B2 AgSc by PBEsol -> lattice parameter a 3.382 angstrom, density 6.560 g cm⁻³, mean nearest-neighbour distance 2.929 angstrom, shortest Ag nearest-neighbour distance 2.929 angstrom, maximum first-shell bond length around silver 2.929 angstrom; vs measured: a = 3.412 Å (CsCl type, 298 K)
SnSiO4 in I-4, -2.4% uniaxial strain along [001] by r2SCAN -> E(ε) − E(0) 0.844 meV/atom, uniaxial stress (tension positive) -0.527 GPa
B19 PtMo, biaxial ε∥ = +0.75%, (010) plane by r2SCAN -> density of states N(E) averaged over approximately EF ± 0.2 eV 0.621 states/eV per atom, average Fermi velocity 4.240 10⁵ m/s, direction-averaged ωp 5.287 eV, ρ0λ averaged over transport directions 9.959 10⁻¹⁶ Ω m², E(ε) − E(0) 3.302 meV/atom, mean biaxial stress (tension positive) 4.647 GPa
zinc-blende ZnS in F4̄3m, no. 216, (001) plane strained biaxially by +3%, remaining dimensions unchanged by PBEsol -> electron band mass 0.16 mₑ; vs measured: unstrained ZnS (cubic, F-43m): electron mass = 0.34 m_e
TaNb2N3 in P-62m, on the lattice of TaW2N3 by PBEsol -> mean nearest-neighbour distance 2.184 angstrom, average Nb-site bond length (6 nearest neighbors) 2.198 angstrom
zinc-blende GaP in F-43m by MS2 -> electron band mass 0.33 mₑ; vs measured: electron mass = 0.35 m_e (298 K)
Cs2NiF6 in Fm-3m by PBEsol -> mean atomic volume 19.2 Å^3/atom
Cu₂AgRu in I4̄m2, no. 119 by PBEsol (remark: without LO-TO splitting) -> highest optical phonon frequency at Γ 241 cm⁻¹
Co₆TaTi in P6̄m2, no. 187 by SevenNet-l3i5 (machine-learned potential) -> polycrystalline shear modulus in the Voigt-Reuss-Hill approximation 56.41 GPa, polycrystalline Young's modulus (Hill) 155.8 GPa, c11 292.5 GPa, c12 193.7 GPa, c13 164.4 GPa, c33 329.8 GPa
Mg₂Si (magnesium silicide) in Fm3̄m, no. 225, biaxial ε∥ = -1.5%, (001) plane by PBEsol+D3(BJ) -> E(ε) − E(0) 4.439 meV/atom, mean biaxial stress (tension positive) -2.363 GPa
B20 AlPt by PBE (remark: doubtful) -> density of states N(E) averaged over approximately EF ± 0.2 eV 0.182 states/eV per atom
TiC₂ (titanium dicarbide) in P6/mmm, no. 191, constrained to the TiB₂ lattice by PBEsol -> min. optical phonon freq. at Γ (imag. as negative) -533.6 cm⁻¹
RhPd in P4/mmm, no. 123 by PBEsol -> longitudinal sound speed in the polycrystalline material 5.599 km s⁻¹, transverse elastic wave velocity in the polycrystal 2.894 km s⁻¹, θD from the mean sound velocity 399.7 K
hexagonal lanthanum chloride, biaxial ε∥ = -1.5%, (0001) plane by PBEsol -> εzz (z normal to the (0001) plane) 1.290 %
Mg₄Ba₂SbAs₃ in Cm, no. 8 by LDA (remark: doubtful) -> electron band mass 0.34 mₑ
PtRuZrSi₂ in I4̄m2, no. 119 by r2SCAN -> K0 207 GPa
SnS (tin monosulfide) in P4₂/mmc, no. 131 by r2SCAN -> density of states N(E) averaged over approximately EF ± 0.2 eV 0.502 states/eV per atom, average Fermi velocity 4.767 10⁵ m/s
β-Sn in I41/amd, +2.4% biaxial strain in the (001) plane, other dimensions held by r2SCAN -> min. optical phonon freq. at Γ (imag. as negative) 44.72 cm⁻¹
rock-salt lead selenide in Fm3̄m, no. 225, biaxial ε∥ = +0.75%, (001) plane by PET-OMAD-S (machine-learned potential) -> E(ε) − E(0) 1.256 meV/atom, mean biaxial stress (tension positive) 0.934 GPa
AlB2-type titanium diboride, at 5 gigapascals by PET-OMAD-S (machine-learned potential) -> polycrystalline shear modulus in the Voigt-Reuss-Hill approximation 261.4 GPa, polycrystalline Young's modulus (Hill) 589.1 GPa, c11 679.7 GPa, c12 83.16 GPa, c13 100.3 GPa, c33 469.3 GPa; vs measured: TiB2 (P6/mmm) at ambient pressure: shear modulus = 230 GPa (300 K), Young's modulus = 565 GPa (polycrystal, 293 K, evaluated trend of published measurements), C11 = 690 GPa (single crystal), C12 = 48 GPa (single crystal, dynamic resonance), C13 = 95.25 GPa (single crystal, 300 K), C33 = 432 GPa (single crystal, dynamic resonance)
rock-salt niobium monocarbide, uniaxially strained by +1.5% along [001], zero transverse strain by r2SCAN -> density of states N(E) averaged over approximately EF ± 0.2 eV 0.360 states/eV per atom, average Fermi velocity 8.313 10⁵ m/s, direction-averaged ωp 7.571 eV, bare in-plane plasma frequency ωp,ab 7.609 eV, bare c-axis plasma frequency ωp,c 7.495 eV, ρ0λ averaged over transport directions 7.232 10⁻¹⁶ Ω m²
rutile-type ruthenium(IV) oxide, under uniaxial strain of +1.5% in the [110] direction by PBE -> mean atomic volume 10.8 Å^3/atom; vs measured: unstrained RuO2 (P42/mnm): volume = 10.46 Å³/atom (diffraction)
wurtzite zinc telluride in P6₃mc, no. 186, at 1.5 gigapascals by PBEsol -> c13 33.46 GPa, c33 108.2 GPa, c44 19.16 GPa, isotropic Poisson ratio (VRH) 0.316, longitudinal sound speed in the polycrystalline material 3.875 km s⁻¹, transverse elastic wave velocity in the polycrystal 2.008 km s⁻¹; vs measured: ZnTe (F-43m) at ambient pressure: Poisson's ratio = 0.31, longitudinal speed of sound = 3.8 km/s (298 K)
cubic cadmium telluride, under uniaxial strain of -2% in the [111] direction by revPBE+D3(BJ) -> electron band mass 0.07 mₑ; vs measured: unstrained CdTe (zincblende, F-43m): electron mass = 0.11 m_e (300 K)